## δ-HfN, C dopant on a N site (CN), 1/27 substitution
SevenNet-l3i5 (machine-learned potential) results
substitution energy: 1.25 eV

## cubic GaP, (110)-oriented surface, film 9.7 angstroms in thickness
LAK results
electron affinity: 4.13 eV
observed: electron affinity 3.74 eV ((110) face, photoemission ionisation energy less the band gap)

## GeSc2SeTe3 in Imm2, (010)-oriented surface, film 8.8 angstroms in thickness
HSE06 results
calculated band gap: 1.21 eV

## Na2NbO6Ta in R3
PBE results
remark: doubtful: it includes the strain energy of another functional's geometry
formation energy: -2.57 eV/atom

## Co3NiSi8 in Pm-3m, neutral vacant Co site (VCo), simulation box of 24 atoms
LAK results
density of states within about 0.4 eV of the Fermi level: 0.243 states/eV per atom

## AsGa3N2 in Imm2
PBEsol results
formation energy: -0.30 eV/atom

## zinc blende AsGa, (110)-oriented surface, film 16.0 angstroms in thickness
HSE06@PBE results
calculated band gap: 1.48 eV
observed: bulk AsGa (cubic, F-43m): band gap 1.4 eV (298 K)

## MgCdZn4O6 in P3
PBEsol results
volume: 12.5 Å³/atom

## BiSb in R3m, (11-20)-oriented surface, film 9.0 angstroms in thickness
PET-MAD-S 1.6 (machine-learned potential) results
surface energy: 0.39 J/m2

## HfO2 in Pca2_1
PBE results
lattice constant a: 5.287 Å
lattice constant b: 5.073 Å
lattice constant c: 5.101 Å
density: 10.22 g/cm³
mean distance to the nearest neighbour: 2.082 Å
shortest distance between two atoms: 2.054 Å
observed: HfO2 (phase not stated): density 10.2 g/cm³

## wurtzite AlN, (10-10)-oriented surface, film 8.1 angstroms in thickness
HSE06@PBE results
calculated band gap: 3.84 eV
observed: bulk AlN (2H, P63mc): band gap 6.2 eV (300 K)

## S3Sb4Se3 in P2_1/m
PBE+D3(BJ) results
hole mass (harmonic mean over directions): 0.501 m_e

## AlAsGa2Sb2, (010) film, film thickness ca. 9 Å, Miller indices {100} in the underlying tetragonal lattice, P substitution at the outermost As positions
HSE06@PBE results
calculated smallest direct gap: 1.252 eV

## Ba2MgB6O12 in R-3, Na substituting for Ba, 1 in 4
PBE results
remark: doubtful: the moment doesn't fit the electron count, so bands are partly filled on this k-mesh
calculated widest gap near the Fermi level: 5.086 eV
calculated gap between filled and empty levels: 0.000 eV
observed: undoped Ba2MgB6O12 (R-3): optical gap 6.97 eV (single crystal, UV transmission cut-off)

## Cl6Tl2W in Fm-3m, neutral H interstitial (H_i), simulation box of 36 atoms
PBE results
largest shift of a host atom: 0.029 Å

## GeSiTi in F222, (110)-oriented surface, film 8.5 angstroms in thickness
LDA results
remark: doubtful: it includes the strain energy of another functional's geometry
surface energy: 2.18 J/m2